First-principles data

With PBE0@PBE, we obtain for scheelite-type NaO4I a computed lowest direct bandgap of 4.910 eV.

With HSE06, we obtain for Al4P2AsSb (11-20) (R3m, rhombohedral) (8.1 Å slab) a computed lowest direct bandgap of 1.926 eV.

Calculations on a 2D form of ordered SnSe0.5S1.5 (P-3m1, trigonal) (3L) with PBE0@PBE yield a computed lowest direct bandgap of 2.649 eV.

Calculations on the (010) surface of YScInN3 (Imm2) (4.7 Å film) with HSE03 yield a computed lowest direct bandgap of 2.394 eV.

With r²SCAN, we obtain for the (11-20) surface of LiGaTe2 (R3m) (15.4 Å film) a computed lowest direct bandgap of 0.733 eV. Measurements on bulk LiGaTe2 (chalcopyrite, I-42d) find a band gap of 2.31 eV.

Calculations on dilead trioxide (P2_1/c, monoclinic) with HSE06@PBE yield a computed lowest direct bandgap of 1.982 eV.

With HSE06@PBE, we obtain for the (111) surface of vacancy-ordered double perovskite Cs2TeCl6 (Fm-3m) (18.1 Å film) a computed lowest direct bandgap of 3.553 eV.

Calculations on hexagonal lanthanum sesquioxide (11-20) (P-3m1, trigonal) (7.8 Å slab) with HSE06@PBE yield a computed lowest direct bandgap of 4.166 eV. In experiments on La2O3 (C-form, Ia-3), the optical gap is 5.6 eV (film, onset of strong absorption, UV absorption edge).

Calculations on Mg5ZnO6 (10-10) (P31m, trigonal) (14.9 Å slab) with PBE yield a computed lowest direct bandgap of 2.735 eV.

Calculations on ordered AlP0.5Sb0.5 (R3m, rhombohedral) with HSE06 yield a computed lowest direct bandgap of 1.112 eV.

Calculations on wurtzite indium monoantimonide with r²SCAN (remark: doubtful: the gap is so narrow that the bands may be crossed or inverted) yield a computed lowest direct bandgap of 0.145 eV. Experiment gives InSb (sphalerite, F-43m) a band gap of 0.17 eV (300 K, direct).

With PBE+D3(BJ), we obtain for a 2D form of copper monoiodide (P3m1, trigonal) (1-layer slab) a computed lowest direct bandgap of 2.047 eV. Measurements on bulk CuI (sphalerite, F-43m) find a band gap of 2.95 eV (298 K, direct).

Calculations on delafossite copper(I) gallium oxide (11-20) (R-3m, rhombohedral) (4.5 Å slab) with B3LYP+D3(BJ) yield a computed lowest direct bandgap of 2.287 eV. When bulk CuGaO2 (Pna21) is measured, the band gap is 1.47 eV (powder, diffuse reflectance absorption edge).

Calculations on CuPt-ordered Ga0.5Al0.5As (11-20) (8.1 Å slab) with HSE06@PBE yield a computed lowest direct bandgap of 2.007 eV.

With PBE, we obtain for wurtzite gallium monoarsenide (11-20) (12.0 Å slab) a computed lowest direct bandgap of 1.156 eV. In experiments on bulk GaAs (F-43m), the band gap is 1.42 eV (300 K, bulk).

Calculations on a sheet of β-GaS (P63/mmc) (2 layers) with HSE06 yield a computed lowest direct bandgap of 3.175 eV. As measured, bulk GaS (P63/mmc) has a smallest direct gap of 2.83 eV (single crystal, 298 K, E0 reflection peak at zone centre, possibly excitonic, same for both polarizations).

Calculations on a (110) surface slab of zinc monoselenide (thickness ≈ 12 Å, S substituted for the outermost Se) with HSE06@PBE yield a computed lowest direct bandgap of 2.713 eV.

Calculations on the (010) surface of In2GaAlN4 (Cm) (8.4 Å film) with HSE06@PBE yield a computed lowest direct bandgap of 1.879 eV.

Calculations on Ga2S3 (R-3c) with HSE06@PBE yield a computed lowest direct bandgap of 1.314 eV. Measurements on Ga2S3 (Cc) find a band gap of 3.2 eV.

Calculations on a 2D form of 1T-hafnium(IV) selenide (4L) with PBE+D3(BJ) yield a computed lowest direct bandgap of 1.381 eV. In the lab, bulk HfSe2 (1T, P-3m1) shows a smallest direct gap of 2.02 eV (reflectivity).

Calculations on a 2D form of HfZrTiSe6 (P312, trigonal) (1-layer slab) with PBE+D3(BJ) (remark: doubtful: the gap is so narrow that the bands may be crossed or inverted) yield a computed lowest direct bandgap of 0.581 eV.

With HSE06@PBE, we obtain for a 2D form of Bi2SSeTe (R3m, rhombohedral) (3L) a computed lowest direct bandgap of 1.026 eV.

With PBE0@PBE, we obtain for AlBN2 (11-20) (P3m1, trigonal) (7.1 Å slab) a computed lowest direct bandgap of 4.048 eV.

With HSEsol, we obtain for BiSbSeTe2 (R3m, rhombohedral) a computed lowest direct bandgap of 0.430 eV.